First-principles data

When a (110) film of Al₂AsP (thickness ≈ 8 Å, Sb substituted for the outermost As) is calculated with HSE06 hybrid DFT, the theoretical minimum direct energy gap is 2.104 eV.
We ran PET-OMAD-S (machine-learned potential) on a neutral Ca vacancy in Ca2Ni4ZnP3 in P-4m2 (30-atom cell, from the pure elements) and found that its ΔEf is 3.30 eV.
We ran r2SCAN meta-GGA on Al₃GaLi₄Pt₄Ti₄ in No. 107 and found that its average volume per atom is 15.1 Å^3/atom.
When a (110)-oriented C₂CrNb₂W surface in No. 99 (d_slab = 4.4 Å) is calculated with DFT (PBEsol) (remark: doubtful), the mean density of states in a window of roughly ±0.2 eV centred on EF is 0.682 states/eV per atom.
When Cd₂HgSeTe₂ in No. 8 is calculated with DFT-LDA, the theoretical electronic band gap is 0.00 eV.
When a neutral S-on-Se antisite in SnPtS3Se in Cm (36-atom cell) is calculated with r²SCAN+D3(BJ), the mean outward displacement of first-shell atoms from the defect site is -0.006 Å and the largest displacement magnitude among host-lattice atoms is 0.029 Å.
We ran r²SCAN-L on S at the O position (6-fold site) in Ca₆O₈Pt in No. 225 (1 of 32 replaced) (remark: doubtful: it includes the strain energy of another functional's geometry) and found that its energy of substitution is 3.84 eV.
When In substituting for Mn in a sheet of HMnCl3 (1 in 6) is calculated with DFT (PBEsol) (remark: not the ground state), the net μ_spin per cell is 24 Bohr magnetons and the largest single-site spin moment (m_max) is 4.441 Bohr magnetons.
When a (100)-oriented FH₃K₂Mg surface in No. 71 (d_slab = 9.9 Å) is calculated with HISS (remark: doubtful: it includes the strain energy of another functional's geometry), the surface energy is 0.37 J/m².
We ran WC on a (110)-oriented Cu₂ZnZr surface in No. 225 (d_slab = 8.7 Å) (remark: doubtful: it includes the strain energy of another functional's geometry) and found that its surface energy is 2.18 J/m².
We ran r2SCAN meta-GGA on Ta at the Sn position in stannite-type Cu₂S₄SnZn (1 of 4 replaced) and found that its lattice constant a is 5.420 Å, its unit-cell edge length c is 10.73 Å, its mean dopant–neighbour distance over the 4 closest atoms is 2.338 Å and its relative change in volume per atom is -0.552 %.
We ran r2SCAN meta-GGA on Pd at the Ni position (site 1 of 3) in Fe₄Ni₃Pt in No. 123 (1 of 12 replaced) and found that its energy of substitution is 0.10 eV.
When a (10-10)-oriented ScZn₆Zr₂ surface in No. 191 (d_slab = 12.8 Å) is calculated with DFT (PBEsol), the WF is 4.44 eV.
When AmCl₃ in No. 176 is calculated with DFT (PBEsol), the average volume per atom is 23.9 Å^3/atom. In the lab, it shows a volume of 24.86 Å³/atom (diffraction).
We ran r2SCAN meta-GGA on Te at the S position in STi in No. 187 (1 of 27 replaced) and found that its energy of substitution is 3.05 eV.
When neutral Cu on the Pt site (site 2 of 3) in Cu₆Pt₅Zn in No. 71 (36-atom host supercell) is calculated with r2SCAN meta-GGA (remark: doubtful: the average over energy may be far from the value at the Fermi level itself, and can even change the other way), the mean density of states in a window of roughly ±0.4 eV centred on EF is 0.516 states/eV per atom.
When La at the Sr position in Ca₂Cu₂Sr in No. 127 (1 of 6 replaced) is calculated with r²SCAN+D4, the mean density of states in a window of roughly ±0.4 eV centred on EF is 0.682 states/eV per atom.
When Ag₈F₂₇Ga₄Mg₄O in No. 6 is calculated with DFT (PBEsol), the theoretical width of the largest electronic gap close to EF is 1.388 eV and the theoretical energy gap between occupied and unoccupied states is 0.000 eV.
We ran HSE06 hybrid DFT on neutral Mg on the Cu site in Cu₂Ga₂MgSc in No. 164 (36-atom host supercell) and found that its mean density of states in a window of roughly ±0.4 eV centred on EF is 0.324 states/eV per atom.
When a (110)-oriented Ag₄Au surface in No. 139 (d_slab = 8.1 Å) is calculated with DFT (PBEsol), the surface energy is 1.16 J/m².
When a (010)-oriented BaSn₅Te₆ surface in No. 12 (d_slab = 6.8 Å) is calculated with HSE06 hybrid DFT, the theoretical electronic band gap is 0.00 eV.
When BiSSbTe₂ in No. 8 is calculated with rev-vdW-DF2, the average distance d_avg from Te to the 3 nearest atoms is 3.099 Å.
When Ag2Al7 in P-31m is calculated with SevenNet-0 (machine-learned potential) (remark: without LO-TO splitting), the highest Γ-point phonon frequency is 263 1/cm.
When a neutral interstitial H atom in CrGeV₆ in No. 200 (32-atom host supercell) is calculated with r²SCAN-L, the mean density of states in a window of roughly ±0.4 eV centred on EF is 0.908 states/eV per atom.
We ran DFT-LDA on a (100)-oriented Rh₂SnY surface in No. 139 (d_slab = 11.1 Å) and found that its mean density of states in a window of roughly ±0.2 eV centred on EF is 0.424 states/eV per atom.
We ran PET-MAD-S 1.6 (machine-learned potential) on Hf3N4 in C2/m and found that its average volume per atom is 13.0 Å^3/atom. When Hf3N4 (I-43d) is measured, the volume is 10.75 Å³/atom (diffraction).
We ran HSE06+D3 on a sheet of Cl₄LiTl in No. 12 (1-layer) and found that its mean distance to the closest neighbouring atom is 2.498 Å, its z_max − z_min of the atomic positions is 2.950 Å, its lattice constant a is 3.877 Å and its lattice parameter b is 6.373 Å.
When Pt5Cu2Ga in Pbam is calculated with HSE06 hybrid DFT, the mean density of states in a window of roughly ±0.4 eV centred on EF is 0.405 states/eV per atom.
We ran HSE06 hybrid DFT on neutral Hg on the Te site (site 3 of 5) in Hg₂Te₅Zn₃ in No. 8 (30-atom host supercell) (remark: doubtful) and found that its theoretical width of the largest electronic gap close to EF is 0.560 eV.
We ran DFT-LDA on a (101)-oriented Al₄CuNi₅ surface in No. 123 (d_slab = 11.3 Å) and found that its WF is 4.35 eV.
When Ta at the Y position in AuOY in No. 129 (1 of 8 replaced) is calculated with DFT (PBEsol), the energy of substitution is 2.89 eV.
When a (10-10)-oriented Bi₄Pt₃Te₂ surface in No. 157 (d_slab = 6.1 Å) is calculated with HISS, the WF is 4.68 eV.